Calculated properties

Task: estimate the LDA result for trigonal Ba1 Ca2 O2 S2 Sr1 [#156].
Answer: mean atomic volume 23.3 Å³/atom

Q: What does LDA give for CaIn3Al [I4mm] (at 2 GPa)?
A: The density of electronic states g(E) within roughly 0.2 eV on either side of the Fermi level is 0.269 states/eV per atom.

Task: estimate the PBEsol result for triclinic Ag1 Cu3 Ge2 S4 Te2 [#1].
Answer: ΔEf -0.23 eV atom⁻¹

Q: What does PBEsol give for tetragonal Ag1 Al1 Ca1 La1 [#99]?
A: The bulk modulus B is 47 GPa.

Q: What does PBEsol give for rhombohedral Bi1 Ca1 O3 [#146]?
A: The total (electronic + ionic) dielectric constant is 18.4.

Task: estimate the PBEsol result for orthorhombic Ga1 Sc2 Zr1 [#47].
Answer: bulk modulus B 77 GPa

Task: estimate the GFN1-xTB (tight binding) result for rhombohedral B3 Ga1 N3 P1 [#160].
Answer: bulk modulus B 205 GPa

Q: What does LDA give for rhombohedral Bi1 Ca1 Fe1 Hf1 O6 [#146] (remark: not the ground state)?
A: The largest single-site spin moment (m_max) is 3.864 μB.

Task: estimate the r2SCAN result for cubic Bi1 In4 Sb3 [#215] ([001] axis strained uniaxially by +2.4%).
Answer: calculated band gap 0.00 eV

Q: What does PET-MAD-S 1.6 (machine-learned potential) give for cubic Bi1 Fr1 N2 [#227] (remark: without LO-TO splitting)?
A: The maximum zone-center phonon frequency (no LO-TO splitting) is 755 1/cm.

Q: What does AM05 give for B20 NiSi ([111] axis strained uniaxially by -1.2%)?
A: The mean atomic volume is 11.0 Å³/atom.
Experiment gives unstrained NiSi (Pnma) a volume of 12.09 Å³/atom (diffraction).

Q: What does LDA+SOC give for cubic Au1 Cu1 In1 Zr1 [#216] (keeping the ZrIrCuIn lattice)?
A: The density of electronic states g(E) within roughly 0.2 eV on either side of the Fermi level is 0.339 states/eV per atom and the avg. Fermi velocity vF is 6.539 10⁵ m/s.

Task: estimate the r2SCAN result for monoclinic Ir1 P1 Sb1 [#14].
Answer: unit-cell edge length a 6.245 Å, unit-cell parameter b 6.191 Å, unit cell dimension c 6.264 Å, ρ 10.23 g/cm3, average nearest-neighbor distance 2.421 Å and conventional-cell β 112.4 degrees

Q: What does LDA give for orthorhombic C4 Hf3 Nb1 [#47]?
A: The calculated band gap is 0.00 eV.

Q: What does MACE-MPA-0 (machine-learned potential) give for orthorhombic Al1 Ga5 N6 [#65]?
A: The mean atomic volume is 9.5 Å³/atom.

Task: estimate the LMBJ result for rhombohedral LaGaO3 (ε = -3% along [0001], all other strain components zero).
Answer: calculated smallest valence-to-conduction band gap at the same k-point 4.601 eV
Experimentally, unstrained LaGaO3 (Pnma) has a band gap of 4.4 eV.

Q: What does PBEsol give for tetragonal Cl1 Lu1 O4 Sb2 [#123]?
A: The ΔEf is -2.08 eV atom⁻¹.

Task: estimate the PBEsol result for tetragonal Ag1 Be1 O4 V1 [#82] (remark: without LO-TO splitting).
Answer: maximum zone-center phonon frequency (no LO-TO splitting) 875 1/cm

Task: estimate the r2SCAN result for orthorhombic Ag1 K2 Sb1 [#63] ([100] axis strained uniaxially by -2.25%).
Answer: softest optical mode frequency at q = 0 (negative if unstable) 55.48 1/cm, direction-averaged optical dielectric constant 6.503 and directionally averaged long-wavelength refractive index 2.550

Task: estimate the LDA result for CsHO [Cmc21] (-3% biaxial strain in the (001) plane).
Answer: mean atomic volume 15.9 Å³/atom

Task: estimate the r2SCAN result for In4GaAl3Sb8 [P-4m2].
Answer: me* 0.05 m0

Task: estimate the rVV10 result for monoclinic S1 Te5 Zn6 [#8] (remark: doubtful).
Answer: me* 0.19 m0

Task: estimate the LDA result for tetragonal Cs1 N3 [#123].
Answer: mean atomic volume 20.2 Å³/atom

Q: What does HSE06 give for monoclinic Cr1 Hf2 N6 Ti1 Zr2 [#5] (remark: not the ground state)?
A: The density of electronic states g(E) within roughly 0.4 eV on either side of the Fermi level is 0.156 states/eV per atom, the spin polarisation near the Fermi level is -39.77 % and the largest single-site spin moment (m_max) is 2.497 μB.